PBE+D3 predicts that gamma-Si3N4 (space group Fd-3m) (remark: doubtful: it includes the strain energy of another functional's geometry) has a relative total energy (P63/m phase taken as zero) of 113.9 meV atom⁻¹.

SevenNet-l3i5+D3(BJ) (machine-learned potential) gives HgClI (space group P-4m2) (remark: doubtful: it relaxed to a cell whose proportions differ from the given one's by over 8%; without LO-TO splitting) a top zone-centre optical mode of 209 cm⁻¹.

SevenNet-l3i5 (machine-learned potential) gives RbSbF6 (space group R-3) a ΔH_f of -2.63 eV atom⁻¹.

PET-OMat-S (machine-learned potential) gives FeScTe3 (space group Pm-3m) a ΔH_f of 0.12 eV atom⁻¹.

DFT-PBE predicts that CoTi2Si (space group F-43m) has a Voigt–Reuss–Hill shear modulus of 57.77 GPa, an isotropic Young's modulus in the Voigt–Reuss–Hill (VRH) scheme of 154.2 GPa, a c11 of 231.0 GPa, a c12 of 117.4 GPa, a c44 of 58.44 GPa and a maximum local spin moment of 1.304 μ_B.

WC predicts that NbTi3N4 (space group P4/mmm) (remark: doubtful: it includes the strain energy of another functional's geometry) has a ΔH_f of -1.71 eV atom⁻¹.

PBE+D3(BJ) gives rhombohedral InSe (+0.5% biaxial strain in the (0001) plane) (remark: without LO-TO splitting) a top zone-centre optical mode of 220 cm⁻¹. In the lab, unstrained InSe (gamma (layered), R3m) shows a highest zone-centre phonon of 227 cm⁻¹ (Raman).

DFT-r2SCAN gives Mo3VP4 (space group Pmm2) a calculated energy band gap of 0.00 eV.

DFT-PBEsol gives Zn2Na2O3 (space group P4_32_12) (+2% biaxial strain in the (100) plane) a volume per atom of 13.0 A^3/atom. As measured, unstrained Zn2Na2O3 (P21/c) has a volume of 12.91 Å³/atom (diffraction).

GW (G₀W₀@PBE) predicts that zinc-blende ZnTe has a calculated energy band gap of 2.27 eV. As measured, it has a band gap of 2.26 eV (bulk).

DFT-PBEsol predicts that VAlO4 (space group I-4m2) (-0.5% biaxial strain in the (100) plane) (remark: doubtful) has a CBM effective mass of 0.42 mₑ.

DFT-r2SCAN gives MgSnO2 (space group P4mm) a calculated energy band gap of 1.73 eV.